DFT results

Sn5S4Se6 (P3m1) by MS0 → calculated energy band gap 0.76 eV; vs experiment: SnS0.8Se1.2 (alloy, P-3m1): band gap 1.53 eV (300 K, piezoreflectance)
ZrSnSe4, nanosheet by r2SCAN → calculated energy band gap 0.00 eV
Y2H2BrI3 (P3m1), P3m1 order with 20% unlike pairs by CAM-B3LYP → calculated energy band gap 6.88 eV
Al4B3Sb7 (Imm2) by HSE06 → calculated energy band gap 0.85 eV
C4H5NO4S (P-1), +2% (100) biaxial strain by HISS → calculated energy band gap 5.40 eV
Ba2SrCoSe6 (Fm-3m) by HSE06 → calculated energy band gap 0.00 eV
BSc3N4 (Imm2) by HSE12s → calculated energy band gap 2.82 eV
C6H16I2N2Pd (C2/c), under 4 GPa pressure by HSE06 → calculated energy band gap 2.65 eV
V2CoGa (Immm), +1.12% shear, axes [001] and [010] by r2SCAN → calculated energy band gap 0.00 eV
ZrRhPdCu (Pmmm) by HSE06 → calculated energy band gap 0.00 eV
Zr2CrRh (Cmmm) by BEEF-vdW → calculated energy band gap 0.00 eV
A15 vanadium-gallium, ↑↓↑↓ spin stacking of (111) planes by LDA → calculated energy band gap 0.00 eV; vs experiment: V3Ga (Pm-3n): band gap 0 eV (a metal, no gap)
WMo2SnSe8 (P3m1) by vdW-DF2 → calculated energy band gap 0.00 eV
silicon telluride (P-31m) by HSE06 → calculated energy band gap 0.00 eV; vs experiment: Si2Te3 (P-31c): band gap 2.2 eV
RhCo3Ni2Ga6 (I4/mmm) by HSE06 → calculated energy band gap 0.00 eV
UAg2Si2 (I4/mmm) by HSEsol → calculated energy band gap 0.00 eV
Tl2MnFCl3 (Immm) by r2SCAN+rVV10 (remark: not the ground state) → calculated energy band gap 1.58 eV
Mn (P63/mmc), at 10 GPa, started as P63/mmc by HSE06 → calculated energy band gap 0.00 eV; vs experiment: Mn (phase not stated) at ambient pressure: band gap 0 eV (a metal, no gap)
Ti3VO8 (Pm) by HSE06 → calculated energy band gap 2.65 eV
Re2SSeTe2 (R3m) by HSE03+SOC → calculated energy band gap 0.00 eV
Rb2AgBiF6 (Fm-3m) by HSE06 → calculated energy band gap 4.13 eV
In2TiF6 (C2/m) by HSE06 → calculated energy band gap 1.99 eV
WPd3Cu2 (P4/mmm), +1% (001) biaxial strain by HSE06 → calculated energy band gap 0.00 eV
CoCu2 (P-3m1), ε_biax = +3% in the (0001) plane, all other strains zero by r2SCAN → calculated energy band gap 0.00 eV
In3Ga2N5 (C2/m), on the lattice of In3Al2N5 by GW (G0W0 from HSE06) → calculated energy band gap 1.92 eV
MgZr3O (Cmcm) by LDA → calculated energy band gap 0.00 eV
NaAg3HfTe4 (P-43m), +2.4% uniaxial strain along [001], other dimensions held by PBEsol0 → calculated energy band gap 2.88 eV
SbO2IF8 (P21/c), under 4 GPa pressure by DD-PBE0 → calculated energy band gap 7.08 eV
C18H12N4 (P-1), at 2 GPa by HISS → calculated energy band gap 2.38 eV
Cd2Hg5S4Se3 (R3m) by r2SCAN → calculated energy band gap 0.00 eV
xenon (Fmmm) by DD-RSH-CAM → calculated energy band gap 10.43 eV; vs experiment: Xe (solid, Fm-3m): band gap 9.33 eV
strontium aluminum niobate (C2/m) by SOGGA → calculated energy band gap 3.04 eV